Simulation summary

WTa₃SSe₇ (space group P3m1) | rev-vdW-DF2 | volume per atom: 21 Å³ per atom
Sn₂S₃Se (space group P3m1), -1% (0001) biaxial strain | PBE+D3(BJ) | volume per atom: 23 Å³ per atom
InScO₃ (space group R32) | SevenNet-l3i5 (machine-learned potential) | volume per atom: 13 Å³ per atom
hexagonal K₃Bi (space group P6₃/mmc) | CHGNet 0.3.0+D3(BJ) (machine-learned potential) | volume per atom: 43 Å³ per atom [experimental value: volume 45.17 Å³/atom (diffraction)]
TaNb₃As₂Bi₂ (space group Pmm2), +1.5% axial strain in the [001] direction | MACE-MPA-0 (machine-learned potential) | volume per atom: 20 Å³ per atom
Pb₂CuCdO₄ (space group P4/mmm) | LDA | volume per atom: 16 Å³ per atom
10H-ZnS (space group P63mc), -3% uniaxial strain along [1-100] | PET-MAD-S 1.6 (machine-learned potential) | volume per atom: 19 Å³ per atom [experimental value: unstrained ZnS (10-layer polytype, P63mc): volume 19.76 Å³/atom (diffraction)]
PtNiSi (space group P6₃/mmc) | optB88-vdW (remark: doubtful: it relaxed to a cell whose proportions differ from the given one's by over 8%) | volume per atom: 13 Å³ per atom
Hg2ZnTe3 (space group C2) | PBEsol | volume per atom: 28 Å³ per atom
Sr2HfZrO6 (space group Pmm2), at 3 GPa | optB88-vdW (remark: doubtful: this method may have relaxed the cell to another structure than the given one) | volume per atom: 14 Å³ per atom
KMn₄Sn₂ (space group I4/mcm) | PBE | volume per atom: 20 Å³ per atom
SnSi₃O₈ (space group C2), +0.5% axial strain in the [001] direction | rigid-ion Morse (force field) | volume per atom: 15 Å³ per atom
BiAsSTe2 (space group R3m) | r2SCAN+D3(BJ) | volume per atom: 28 Å³ per atom
Ir₂GeSi (space group Pmn2₁) | RPBE | volume per atom: 15 Å³ per atom
HfZrS4 (space group P-1), C2/m order with 33% unlike pairs | PET-OMat-S+D3(BJ) (machine-learned potential) | volume per atom: 22 Å³ per atom
LaMn₂Ge₂ (space group I4/mmm) | PBE | volume per atom: 18 Å³ per atom
V₂TiMoO₈ (space group Cmmm) | PBE | volume per atom: 11 Å³ per atom
CuS (space group P42/mmc) | optB88-vdW | volume per atom: 19 Å³ per atom [experimental value: CuS (P63/mmc): volume 16.82 Å³/atom (55 K, diffraction)]
Al₇PAs₆ (space group Imm2), -0.5% (001) biaxial strain | GFN1-xTB (tight binding) | volume per atom: 22 Å³ per atom
NbWS₃Te (space group P3m1), +1.5% (0001) biaxial strain | PBE+D3(BJ) | volume per atom: 20 Å³ per atom
Hf₃Sn₃N₈ (space group P6̄), under 10 GPa | PBE | volume per atom: 15 Å³ per atom
SnAl₂HfO₆ (space group P4/mmm), under 4 GPa | AM05 | volume per atom: 10 Å³ per atom
zinc-blende AlSb | PBE+D3(BJ) | volume per atom: 29 Å³ per atom [experimental value: volume 28.86 Å³/atom (diffraction)]
Na3AsTe4 (space group P-421c) | SevenNet-l3i5 (machine-learned potential) | volume per atom: 31 Å³ per atom
MgPb₂S₂Se (space group Immm), -3.6% (001) biaxial strain | PBE | volume per atom: 24 Å³ per atom
Si₈Ge₃C₃Sn₂ (space group P3m1), +1% axial strain in the [0001] direction | PET-OMat-S (machine-learned potential) | volume per atom: 19 Å³ per atom
SnGe2SeTe2 (space group P-3m1) | PET-OMat-S (machine-learned potential) | volume per atom: 27 Å³ per atom
PbSnO₃ (space group P4mm) | WC | volume per atom: 14 Å³ per atom [experimental value: PbSnO3 (Fd-3m): volume 15.39 Å³/atom (diffraction)]
Hf₂WMoN₄ (space group C2/m), +1.2% axial strain in the [010] direction | PET-OMat-S (machine-learned potential) | volume per atom: 11 Å³ per atom
Co₃NiSi₈ (space group C2/m), -0.5% axial strain in the [010] direction | PET-OMAD-S (machine-learned potential) | volume per atom: 13 Å³ per atom
Si₅C₄Ge (space group Cm) | PBEsol | volume per atom: 12 Å³ per atom
SiO₂ (space group I4̄m2), +0.75% (100) biaxial strain | PBEsol | volume per atom: 21 Å³ per atom [experimental value: unstrained SiO2 (P3221): volume 12.55 Å³/atom (diffraction)]